First-principles data

Measurements on Ti (P63/mmc) find a volume of 17.66 Å³/atom (diffraction).
Q: What does GGA-PBE give for alpha-Ti (P63/mmc, no. 194)?
A: The average volume per atom is 17.4 Å3/atom.

Q: What does LDA give for monoclinic Fe2MnNiB4 (Pm, no. 6)?
A: The ⟨d_NN⟩ (Mn site, 7-fold coordination) is 2.114 Å.

Q: What does GGA-PBEsol give for monoclinic RuCo3Si8 (C2/m, no. 12) (under 3 GPa)?
A: The maximum first-shell Co–neighbour separation r_max is 2.320 Å and the volume change is -1.495 %.

Experimentally, MnCo2Si (Fm-3m) has a Debye temperature of 520 K (calorimetric, low-temperature specific heat).
Task: estimate the r²SCAN result for Heusler MnCo2Si (Fm-3m, no. 225).
Answer: Debye characteristic temperature from elastic data 612.1 K